DFT results

Calculations on CaMg14FeO16 [Pmmm, orthorhombic] with r2SCAN+U yield a V/N of 10 Å³ per atom.
Calculations on Mo3As2O12 [P21/c] with hybrid DFT (HSE06) yield a V/N of 16 Å³ per atom.
With DFT (r2SCAN), we obtain for Sc2RuCd [P4/mmm, tetragonal] a V/N of 19 Å³ per atom.
Calculations on CaSiO3 [Pbca] with DFT (r2SCAN) yield a V/N of 13 Å³ per atom. Experimentally, CaSiO3 (P-1) has a volume of 12.18 Å³/atom (diffraction).
Calculations on HfTi2C [C2/m] with DFT (r2SCAN) yield a V/N of 16 Å³ per atom.
With DFT (r2SCAN), we obtain for ordered W0.25Mo0.75 [Ibam, orthorhombic] a V/N of 16 Å³ per atom.
With hybrid DFT (HSE06), we obtain for Sc3GaO6 [R-3, rhombohedral] a V/N of 11 Å³ per atom.
With r2SCAN+rVV10, we obtain for Ca3Ga2P4 [C2/c, monoclinic] a V/N of 22 Å³ per atom.
Calculations on La3YSc4O12 [Pm, monoclinic] with hybrid DFT (HSE06) yield a V/N of 13 Å³ per atom.
With DFT (r2SCAN), we obtain for GdCu2 [Imma, orthorhombic] a V/N of 18 Å³ per atom.
Calculations on LiBeP [P4/nmm] with r2SCAN+rVV10 yield a V/N of 13 Å³ per atom. Measurements on it find a volume of 13.15 Å³/atom (diffraction).
With DFT (r2SCAN), we obtain for Tm5URu6 [Immm] a V/N of 19 Å³ per atom.